Computed values

We ran TPSS on Al2Si2Sr (P-3m1) (at 2 GPa) and found that its atomic volume is 21.9 Å^3/atom.
We ran SCAN on InPb (Pm-3m) and found that its atomic volume is 28.6 Å^3/atom.
We ran PET-OMAD-S (machine-learned potential) on ordered Ge0.125Si0.875C (P3m1) and found that its atomic volume is 10.5 Å^3/atom.
We ran DFT-LDA on Li2InSn (Fm-3m) (at 4 GPa) and found that its atomic volume is 17.0 Å^3/atom.
We ran DFT-LDA on Pt2Mo-type Ni2V (Immm) ([100] axis strained uniaxially by +1%) and found that its atomic volume is 10.7 Å^3/atom. As measured, unstrained Ni2V (Immm) has a volume of 11.57 Å³/atom (diffraction).
We ran MACE-MPA-0 (machine-learned potential) on lanthanum ferrite (R-3c) (at 3 GPa) and found that its atomic volume is 12.3 Å^3/atom. Experiment gives LaFeO3 (Pnma) at ambient pressure a volume of 12.10 Å³/atom (50 K, diffraction).
We ran DFT (PBEsol) on wurtzite lithium bromide and found that its atomic volume is 24.5 Å^3/atom. In the lab, LiBr (Fm-3m) shows a volume of 20.81 Å³/atom (diffraction).
We ran r2SCAN meta-GGA on thorium dodecaboride (Fm-3m) (at 2.5 GPa) and found that its atomic volume is 8.3 Å^3/atom.
We ran MACE-MPA-0 (machine-learned potential) on TiTaAl4 (Imma) and found that its atomic volume is 15.9 Å^3/atom.
We ran PET-OMat-S (machine-learned potential) on CMoNNb (R3m) (-1% (0001) biaxial strain) and found that its atomic volume is 10.8 Å^3/atom.
When tetragonal BTO (P4mm) is calculated with DFT (PBEsol), the atomic volume is 12.7 Å^3/atom. In experiments on it, the volume is 12.81 Å³/atom (298 K, diffraction).
When hexagonal dinickel silicide (at 6 GPa) is calculated with DFT (PBEsol), the atomic volume is 10.4 Å^3/atom. When Ni2Si (P63/mmc) at ambient pressure is measured, the volume is 10.22 Å³/atom (diffraction).
We ran DFT (PBE) on PtNi2Cu4 (R3m) (+2% uniaxial strain along [0001]) and found that its atomic volume is 12.5 Å^3/atom.
We ran CHGNet 0.3.0 (machine-learned potential) on wurtzite aluminum arsenide (P6_3mc) and found that its atomic volume is 23.6 Å^3/atom. When AlAs (F-43m) is measured, the volume is 22.67 Å³/atom (diffraction).
We ran DFT (PBEsol) on BaHfTi2O7 (Imma) (at 16 GPa) and found that its atomic volume is 11.2 Å^3/atom.
When HfO4Ta (P2_1/c) is calculated with DFT (PBE), the atomic volume is 12.4 Å^3/atom.
We ran r2SCAN+rVV10 on SnGeO2 (P4/nmm) (+1.5% biaxial strain in the (001) plane) and found that its atomic volume is 15.7 Å^3/atom.
We ran PET-MAD-S 1.6 (machine-learned potential) on silver aluminium sulfide (P3m1) and found that its atomic volume is 18.4 Å^3/atom. In the lab, AgAlS2 (P3m1) shows a volume of 18.14 Å³/atom (diffraction).
We ran DFT (PBEsol) on Co6Pd (C2/m) (-2% biaxial strain in the (100) plane) and found that its atomic volume is 10.9 Å^3/atom.
When Ag2Mg (Fd-3m) is calculated with vdW-DF, the atomic volume is 20.9 Å^3/atom.
When Co3La3Sb4 (I-43d) is calculated with DFT (PBE), the atomic volume is 23.4 Å^3/atom.
We ran DFT-LDA on CoGe2Pd (Pmn2_1) ([100] axis strained uniaxially by +1.5%) and found that its atomic volume is 14.1 Å^3/atom.
We ran PET-MAD-S 1.6 (machine-learned potential) on GaN4Sc2Y (Cm) and found that its atomic volume is 11.7 Å^3/atom.
We ran vdW-DF-cx on ordered W0.5Mo0.5Se3 (Amm2) and found that its atomic volume is 23.9 Å^3/atom.